DFT results

According to AM05, zinc-blende beryllium selenide ((001) in-plane biaxial strain of -0.75%) has a hole effective mass m$_h$* harmonically averaged over directions of 0.354 m₀. At the DFT (PBEsol) level, wurtzite aluminium nitride (at 3 gigapascals) shows a hole effective mass m$_h$* harmonically averaged over directions of 0.658 m₀, a Hill shear modulus of 119.5 GPa, an E$_{Hill}$ of 302.2 GPa, an elastic stiffness constant C$_{11}$ of 392.3 GPa and an elastic stiffness constant C$_{12}$ of 149.7 GPa. In experiments on AlN (P63mc) at ambient pressure, the shear modulus is 126 GPa (ceramic, hot-pressed), the C11 is 410 GPa and the C12 is 148.5 GPa (single crystal, 300 K). In experiments on AlN (hexagonal, P63mc) at ambient pressure, the Young's modulus is 330 GPa. According to GFN1-xTB (tight binding), BN in Fmm2 (remark: doubtful) has a hole effective mass m$_h$* harmonically averaged over directions of 1.361 m₀. At the PBE+D3(BJ) level, Na3As-type trisodium antimonide ((0001) in-plane biaxial strain of -1%) shows a hole effective mass m$_h$* harmonically averaged over directions of 0.212 m₀.